We ran DFT (r2SCAN) on ordered InP0.4Sb0.6 in No. 44 and found that its formation energy is -0.26 eV/atom.
We ran DFT (r2SCAN) on InGaAlP3 in No. 36 and found that its density is 3.817 g/cm³, its mean distance to the nearest neighbour is 2.391 Å, its lattice constant a is 3.950 Å, its lattice constant b is 20.62 Å, its lattice constant c is 6.505 Å and its mean distance from the P site to its 4 nearest neighbours is 2.431 Å.
When Mg2YPd2 in I4/mmm is calculated with PET-OMat-S (machine-learned potential), the volume is 20.5 Å³/atom.
When Rb3K2I5 in Immm is calculated with DFT (r2SCAN), the volume is 46.7 Å³/atom.
We ran HSEsol on Ti2FeIr2NiAl2 in P-4m2 and found that its density of states within about 0.2 eV of the Fermi level is 0.250 states/eV per atom.
When manganese germanium nitride (MnGeN2) in No. 194 (same cell size and shape as CoGeN2) is calculated with DFT-PBEsol, the magnetic moment is 0.59 μB/atom.
We ran DFT (LDA) on MnCo3Ga4 in No. 123 and found that its magnetic moment is 0.28 μB/atom.
We ran LDA (VWN) on SiH in No. 164 and found that its calculated smallest direct gap is 2.072 eV.
When Sc3ZnN in P63/m is calculated with DFT-PBEsol, the formation energy is -0.94 eV/atom.
We ran optB88-vdW on La6Te4SO in No. 12 and found that its density of states within about 0.4 eV of the Fermi level is 0.651 states/eV per atom.
We ran HSE12s+SOC on ordered In0.6Al0.4As0.6Sb0.4 in No. 160 ((10-10) in-plane biaxial strain of -1.5%) (remark: doubtful: so small a gap may close between the k-points) and found that its calculated band gap is 0.07 eV.
We ran MACE-MPA-0 (machine-learned potential) on Y2OsAgC in No. 123 and found that its volume is 19.5 Å³/atom.
We ran PET-MAD-S 1.6+D3(BJ) (machine-learned potential) on In6PSb5 in C222 and found that its lowest optical phonon at the zone centre (negative if imaginary) is 41.49 cm⁻¹.
We ran DFT (r2SCAN) on MgZrIrCo in F-43m (+3% biaxial strain in the (110) plane) and found that its lowest optical phonon at the zone centre (negative if imaginary) is 155.3 cm⁻¹.
When half-Heusler ZrRhBi is calculated with QSGW, the calculated smallest direct gap is 1.721 eV.
When Cs3RbBr4 in Cmmm is calculated with DFT (r2SCAN) (remark: without LO-TO splitting), the highest zone-center phonon is 88 cm-1.
When Y3Pd2Zn in P4/mmm is calculated with DFT-PBEsol, the lowest optical phonon at the zone centre (negative if imaginary) is 63.05 cm⁻¹, the resistivity from phonons at 300 K (in the basal plane) is 21.64 μΩ cm, the resistivity from phonons at 300 K (along c) is 50.75 μΩ cm, the electron-phonon coupling constant λ is 0.439 and the electrons' mean free path at 300 K is 5.268 nm.
We ran hybrid DFT (HSE06) on ordered Mg0.25Cd0.75S0.25Se0.75 in No. 160 ((0001) in-plane biaxial strain of +2%) and found that its lattice constant a is 4.351 Å, its lattice constant c is 41.11 Å, its density is 4.661 g/cm³, its mean distance to the nearest neighbour is 2.604 Å, its shortest distance from Mg to its first shell of neighbours is 2.581 Å and its longest distance from Mg to its first shell of neighbours is 2.621 Å.
We ran PBEsol+DMFT on vanadium diphosphide (VP2) in No. 12 (+1.6% [001] uniaxial strain) and found that its largest lasting moment of a d shell in the paramagnet is 0.076 μB, its largest instantaneous moment of a d shell is 1.793 μB and its mass enhancement of the quasiparticles is 1.162.
When ordered In0.25Ga0.5Al0.25As in No. 38 is calculated with DFT-PBEsol, the volume is 24.0 Å³/atom.
When LaPtGe3 in No. 107 is calculated with PET-OMAD-S (machine-learned potential), the formation energy is -0.78 eV/atom.
We ran DFT (r2SCAN) on CsCl-type MnPd ((110) in-plane biaxial strain of +1%) (remark: not the ground state) and found that its volume is 15.2 Å³/atom. As measured, unstrained MnPd (Pm-3m) has a volume of 15.63 Å³/atom (diffraction).
When Ca2SnSe2S in No. 44 is calculated with DFT-PBEsol, the formation energy is -1.53 eV/atom.
We ran DFT (r2SCAN) on Sc2Rh2Zn in No. 71 and found that its density of states within about 0.2 eV of the Fermi level is 0.501 states/eV per atom, its Drude plasma energy (mean over directions) is 4.474 eV and its resistivity times mean free path, ρλ (mean over directions) is 12.83 10⁻¹⁶ Ω m².
We ran hybrid DFT (HSE06) on VAu in No. 123 (remark: doubtful: it includes the strain energy of another functional's geometry) and found that its formation energy is 0.12 eV/atom.
We ran RS-DDH on BaLa2SnO6 in No. 146 (+3% [0001] uniaxial strain) and found that its calculated band gap is 5.45 eV.
We ran DFT (LDA) on Ni3PdIn8 in No. 221 and found that its volume is 19.1 Å³/atom.
We ran PET-OMat-S (machine-learned potential) on AlGaN2 in Pmn21 and found that its volume is 11.2 Å³/atom.
When KLaSe2 in No. 194 is calculated with DFT (LDA), the bulk modulus is 38 GPa.
We ran hybrid DFT (HSE06) on PtAlPb in No. 216 and found that its volume is 21.0 Å³/atom.
When barium silicofluoride (BaSiF6) in No. 225 is calculated with DFT (r2SCAN), the density is 2.951 g/cm³, the mean distance to the nearest neighbour is 1.806 Å, the lattice constant a is 8.567 Å and the mean distance from the Ba site to its 6 nearest neighbours is 2.590 Å. In the lab, BaSiF6 (R-3m) shows a density of 4.279 g/cm³ (288 K).
When krypton (Kr) in No. 223 (at a pressure of 6 GPa) is calculated with ωB97X, the calculated band gap is 13.15 eV. Experiment gives Kr (solid, Fm-3m) at ambient pressure a band gap of 11.61 eV.